B2 NiGa (Pm-3m) by PBE+rVV10L -> volume 12.3 Å³ per atom; vs experiment: volume = 12.02 Å³/atom (diffraction)
ScZnAlO4 (R3m) by rigid-ion Morse (force field) -> elastic stiffness constant C44 78.01 GPa